The (110) surface plane of zincblende CdTe (No. 216) (9.3 Å thick film) was studied in RPBE, where its calculated Eg equals 1.49 eV. Experimentally, bulk CdTe (β, F-43m) has a band gap of 1.44 eV (300 K).

The (11-20) surface of GaVC2 (P63mc) (8.3 Å film) was studied in PW91, where its calculated Eg equals 0.39 eV.

Within HSE06@PBE, orthorhombic Al4PAs3 (No. 25) is found to have a calculated Eg of 1.97 eV.

Within HSE06, the (11-20) surface of GaAl4P4As (R3m) (5.8 Å film) is found to have a calculated Eg of 1.10 eV.

Within LAK, the (010) surface plane of orthorhombic K2AgTaS4 (No. 70) (10.1 Å thick film) is found to have a calculated Eg of 2.08 eV.

The (10-10) surface of wurtzite CdSe (P63mc) (11.4 Å film) was studied in HSE06@PBE, where its calculated Eg equals 1.84 eV. As measured, bulk CdSe (P63mc) has a band gap of 1.74 eV (300 K).

Within PBEsol, the (001) surface plane of orthorhombic TaGe2 (No. 70) (11.1 Å thick film) is found to have a calculated Eg of 0.00 eV. When bulk TaGe2 (C40, P6222) is measured, the band gap is 0 eV (a metal, no gap).

Within r²SCAN, the (110) surface plane of orthorhombic VW2Si6 (No. 71) (8.8 Å thick film) is found to have a calculated Eg of 0.00 eV.

Within HSE06+D3(BJ), monoclinic Mg3ZnO4 (No. 12) is found to have a calculated Eg of 4.81 eV.

The (11-20) surface plane of rhombohedral TiHfCN (No. 160) (9.5 Å thick film) was studied in PBE, where its calculated Eg equals 0.00 eV.

Within PBE+D3, the (110) surface plane of zincblende GaP (No. 216) (5.8 Å thick film) is found to have a calculated Eg of 0.50 eV. Experiment gives bulk GaP (zincblende, F-43m) a band gap of 2.2 eV (300 K).

Within r²SCAN, the (10-10) surface plane of trigonal Ga5AlN6 (No. 157) (9.6 Å thick film) is found to have a calculated Eg of 2.38 eV.

The (010) surface plane of monoclinic KO3Cl (No. 11) (11.2 Å thick film) was studied in HSE06@PBE, where its calculated Eg equals 6.89 eV. Experiment gives bulk KO3Cl (P21/m) a band gap of 8.0 eV (reflection and photoemission yield spectra).

Within PBE0@PBE, NaH (Fm-3m) is found to have a calculated Eg of 5.56 eV.

Within HSE06@PBE, CaB2SnO6 (R-3) is found to have a calculated Eg of 5.81 eV.

Within r2SCAN+D3(BJ), monoclinic BiSb5Se2Te7 (No. 8) is found to have a calculated Eg of 0.27 eV.